monoclinic Ti₃ZnCu₂Ga₆ intermetallic [C2/m] by DFT-r2SCAN -> average distance between Zn and its 12 nearest neighbours 2.746 Å, average distance between Cu and its 12 nearest neighbours 2.728 Å
Ta3Nb2W [Cmmm] by r2SCAN+SOC -> enthalpy of formation -0.02 eV/atom
tetragonal indium tin sulfide (In₂SnS) [I4̄2d] by PET-OMAD-S (machine-learned potential) -> average volume per atom 30.5 Å^3/atom
tetragonal CrMn₂Ni intermetallic [P4/mmm], under uniaxial strain of +1.5% in the [100] direction by optPBE-vdW (remark: doubtful) -> average volume per atom 12.1 Å^3/atom
trigonal Ta₃Zr₃CN₂ [P3m1] by PET-OMAD-S (machine-learned potential) -> bulk modulus B 190 GPa
tetragonal copper indium gallium telluride (Cu₂InGaTe₄) [I4̄] by DFT-HSE06 -> average volume per atom 29.1 Å^3/atom
cubic copper silicide (Cu₃Si) [Pm3̄m], constrained to the Ni₃Si lattice by OFR2 -> DOS within ~0.2 eV of EF 0.247 states/eV per atom, average vF 10.26 10⁵ m/s
tetragonal Cs₄RbCuO₂S [P4/mmm] by DD-r2SCANH+SOC -> computed Eg 3.44 eV
cubic calcium magnesium oxide (Ca₃MgO) [Pm3̄m] by DFT (LDA) -> lowest zone-center optical phonon frequency (negative if imaginary) 155.5 cm^-1
NiPtAg2O4 [P2/m], +1.5% uniaxial strain along [010] by BEEF-vdW -> elastic strain energy 1.611 meV per atom, axial stress under uniaxial loading (tensile positive) 2.655 GPa
cubic W₃Cr intermetallic [Pm3̄n] by DFT-r2SCAN -> bulk modulus B 309 GPa
tetragonal cobalt hafnium silicide (Co₂HfSi₂) [I4/mmm], +2% biaxial strain parallel to (110), zero out-of-plane strain by DFT-HSE06 -> lowest zone-center optical phonon frequency (negative if imaginary) 122.4 cm^-1
triclinic lanthanum palladium oxide (LaPdO₄) [P1̄] by DFT-r2SCAN (remark: doubtful: the cells may be in different spin or electronic states, so their differences needn't come from the stated change; without LO-TO splitting) -> highest Γ-point phonon frequency 929 cm^-1
tetragonal magnesium zinc oxide (Mg₃Zn₂O₅) [I4/mmm], under an applied pressure of 3 GPa by DFT-r2SCAN -> length of lattice vector a 2.975 Å, cell parameter along the c axis 21.06 Å, ρ 5.056 g/cm^3, average nearest-neighbor distance 2.087 Å, distance from oxygen to the closest atom in its first coordination shell 2.069 Å, largest O–ligand distance in the first coordination shell 2.145 Å
cubic Co₃Ni intermetallic [Pm3̄m], under an applied pressure of 3 GPa by PBEsol+DMFT -> long-time d-shell moment in the paramagnet (maximum over sites) 0.915 μB, largest instantaneous d-electron local moment 1.648 μB, m*/m_band 2.517
zinc telluride (ZnTe) by PBEsol+U (remark: without LO-TO splitting) -> highest Γ-point phonon frequency 182 cm^-1; vs measured: highest zone-centre phonon = 177 cm⁻¹ (zinc blende, single crystal, 300 K, off-resonance Raman)